{"formula": "RbLaTiO4", "sg": "I4mm, tetragonal", "xc": "PBEsol", "calculated E_gap [eV]": 2.50}
{"formula": "La3FeAl2O9", "sg": "P4/mmm, tetragonal", "case": "+2.4% (001) biaxial strain, out-of-plane dimension fixed", "xc": "PBEsol", "density of states N(E) averaged over approximately E_F ± 0.4 eV [states/eV per atom]": 0.212, "spin polarisation of the electronic states near the Fermi level [%]": -63.69, "ΔE vs. the undeformed cell [meV per atom]": 17.57, "mean biaxial stress (tension positive) [GPa]": 10.53}
{"formula": "SnO2", "sg": "P4_2/nmc, tetragonal", "xc": "BLYP", "calculated E_gap [eV]": 0.18, "lab value": "SnO2 (rutile, P42/mnm): band gap 3.8 eV (powder, UV-vis-NIR diffuse reflectance)"}
{"formula": "Cd7ZnS8", "sg": "P3m1", "case": "-0.8% biaxial strain in the (11-20) plane", "xc": "mBJ", "calculated E_gap [eV]": 2.77}